DFT results

Formula, Space group, Case, Functional, Remark, Result, lab value
rhombohedral CdZn₄S₅, R3m, "+2.4% (10-10) biaxial strain, out-of-plane dimension fixed", DFT (PBEsol), -, electron effective mass 0.15 m_e, -
tetragonal MoWO₆, P4mm, biaxially strained by +2.25% in the (001) plane, PET-MAD-S 1.6 (machine-learned potential), -, "energy relative to the unstrained cell 16.22 meV/atom; mean in-plane stress, positive in tension 8.217 GPa", -
In3GaTe2Se2, P3m1, +1.6% uniaxial strain along [11-20], PBE+D3(BJ), -, mean transverse strain -0.426 %, -
rhombohedral K₄ZnP₂, R-3m, -, HSE06@PBE, -, calculated band gap 1.6 eV, -
orthorhombic TaMo₆, Fmmm, "ε_[010] = +3%, uniaxial", EAM (force field), -, "energy relative to the unstrained cell 13.08 meV/atom; uniaxial stress, positive in tension 8.847 GPa", -
trigonal TaCrN₂, P3m1, -, DFT (PBE), -, formation energy -0.6 eV/atom, -
Au2PbP2, Cmcm, "+1.5% biaxial strain in the (001) plane, other dimensions held", PET-OMAD-S (machine-learned potential), -, "energy relative to the unstrained cell 5.515 meV/atom; mean in-plane stress, positive in tension 2.786 GPa", -
Ba2TiNbO6, Fm-3m, -, SevenNet-l3i5 (machine-learned potential), -, formation energy -2.9 eV/atom, -
rhombohedral HTaO₃, R-3, -, DFT (PBE), -, electron effective mass 0.72 m_e, -
rhombohedral InSb₃S₆, R3m, shear strain of +2.25% between the [11-20] and [1-100] directions, PET-OMAD-S+D3(BJ) (machine-learned potential), -, energy relative to the unstrained cell 0.857 meV/atom; shear stress 0.558 GPa, -
PdMn, Pm-3m, at 10 GPa, DFT (PBEsol), -, lattice constant a 3.013 Å; density 9.794 g/cm³; mean distance to the nearest neighbour 2.610 Å; mean distance from the Pd site to its 8 nearest neighbours 2.610 Å, PdMn (Pm-3m) at ambient pressure: a = 3.15 Å (diffraction)
orthorhombic Ba₂AuSbTe₄, Pmmm, -, PW91, doubtful, density of states within about 0.2 eV of the Fermi level 0.273 states/eV per atom, -
trigonal AuScSe₂, P3m1, -, SevenNet-0 (machine-learned potential), doubtful: it relaxed to a cell whose proportions differ from the given one's by over 8%, bulk modulus 18 GPa, -
tetragonal BiFeO₃, P4mm, "+1.6% (001) biaxial strain, out-of-plane dimension fixed", vdW-DF, -, largest spin moment on one atom 3.744 μB, "BiFeO3 (R3c): ordered moment = 3.9 μB (for Fe, give or take 0.2, including the spin that spreads onto neighbouring oxygen, at 5 K, by inelastic neutron scattering, on a single crystal)"
rhombohedral Sb₄Ga₃As₇, R3m, -, DFT (PBE), -, formation energy 0.0 eV/atom, -
rhombohedral InGaAl₂O₆, R3, biaxially strained by -0.5% in the (0001) plane, DFT (PBE), -, strain normal to the (0001) plane 0.320 %, -
corundum-type Ti₂O₃, -, at the lattice parameters of Fe₂O₃, r2SCAN meta-GGA, -, mean distance to the nearest neighbour 1.990 Å; mean distance from the Ti site to its 3 nearest neighbours 1.990 Å, -
monoclinic SiGe, Cm, -, DFT (PBE), -, volume 22 Å³/atom, -
GaN, -, -, LAK, -, calculated smallest direct gap 2.502 eV, "band gap = 3.4 eV (wurtzite, optical)"
PbZrO3, P4mm, -, r2SCANh, -, calculated band gap 3.3 eV, -
Hg5S2Se2Te, Imm2, +3% shear strain between [010] and [100], DFT-LDA, -, energy relative to the unstrained cell 0.603 meV/atom; shear stress 0.235 GPa, -
Li₃InGa₂S₆, -, two-dimensional crystal, DFT (PBEsol), -, ionization potential 6.9 eV, -
Y6ScGaN8, P2/m, +1.2% biaxial strain in the (001) plane, DFT (PBEsol), -, lattice constant a 5.936 Å; lattice constant b 3.388 Å; lattice constant c 10.95 Å; density 5.811 g/cm³; mean distance to the nearest neighbour 2.350 Å; shortest distance from N to its first shell of neighbours 2.262 Å, -
cubic Ag₂O, -, "ε_[110] = -0.8%, uniaxial", DFT (PBE), -, volume 19 Å³/atom, unstrained Ag2O (Pn-3m): volume = 17.98 Å³/atom (diffraction)